Simulation summary

compound & space group & system & functional & remark & result & observed \\
\hline
CuAuInAlTe4 & I-4 & - & PET-OMat-S (machine-learned potential) & - & v_t (polycrystal) 1.687 km s⁻¹; Debye temperature (elastic) 179.2 K & - \\
α2-trititanium aluminide & - & Mg substituting for Al (Mg_Al), sublattice concentration 1/6 & HSE06 & doubtful: it includes the strain energy of another functional's geometry & substitution energy 2.03 eV & - \\
rhombohedral BaCa6 & R-3 & (10-10) facet, d_slab = 14.2 Å & PBEsol & - & surface formation energy 0.50 J/m^2 & - \\
ReB2-type RuB2 & P63/mmc & - & PET-OMAD-S (machine-learned potential) & - & volume per atom 8.8 Å^3/atom & RuB2 (Pmmn): volume 8.97 Å³/atom (diffraction) \\
tetragonal zinc tantalate & P42/mnm & Mn substituting for Ta (Mn_Ta), sublattice concentration 1/8 & HSE06 & doubtful: the moment doesn't fit the electron count, so bands are partly filled on this k-mesh & calculated maximum bandgap in the neighbourhood of the Fermi energy 2.564 eV; calculated E_LUMO − E_HOMO 0.000 eV; total magnetic moment per cell 2.25 μB; highest spin magnetic moment among all atomic sites 2.980 μB & undoped ZnTa2O6 (Pbcn): band gap 4.36 eV \\
orthorhombic K2Li2SnTe4 & Fmm2 & - & MACE-MPA-0+D3(BJ) (machine-learned potential) & - & enthalpy of formation -0.80 eV atom⁻¹ & - \\
Ti3Ni4Ge2SnSi & Imm2 & - & r2SCAN & - & volume per atom 14.2 Å^3/atom & - \\
RaB₂PbO₆ & R3̄, no. 148 & Zn-on-B substitution, site fraction 1/8 & r2SCAN & - & cell parameter a 5.171 Å; c-axis length 18.66 Å; average bond length at the dopant site (3 nearest neighbors) 1.914 Å; change in average atomic volume 1.110 % & - \\
M-type gadolinium orthotantalate & - & Zr substituting for Gd (Zr_Gd), sublattice concentration 1/4 & r²SCAN0 & - & calculated E_LUMO − E_HOMO 0.000 eV & - \\
monoclinic Ba5Bi2O2 & C2/m & - & HSE06 & - & average nearest-neighbor distance around Bi (CN = 8) 3.710 Å & - \\
monoclinic IrAsTe & P21/c & - & PBEsol & - & enthalpy of formation -0.43 eV atom⁻¹ & - \\
orthorhombic AgCu5 & Amm2 & - & PBEsol & without LO-TO splitting & highest Γ-point phonon frequency 242 cm-1 & - \\
monoclinic ZnAl2SnN4 & Pm & neutral Li interstitial defect (Li_i), cell size N_atoms = 32 & optB88-vdW & - & calculated maximum bandgap in the neighbourhood of the Fermi energy 1.132 eV; calculated E_LUMO − E_HOMO 0.000 eV & - \\
Ta3CSe3 & - & neutral Se antisite on the C site (Se_C) in a sheet, cell size N_atoms = 28 & r2SCAN & - & work function φ 5.02 eV & - \\
triclinic In4Ga3Te6Se & P-1 & - & PBEsol & - & volume per atom 26.5 Å^3/atom & - \\
BaRuP & P4/nmm & - & r²SCAN+SOC & - & electronic DOS in a window of about ±0.4 eV centered on the Fermi energy 0.562 states/eV per atom & - \\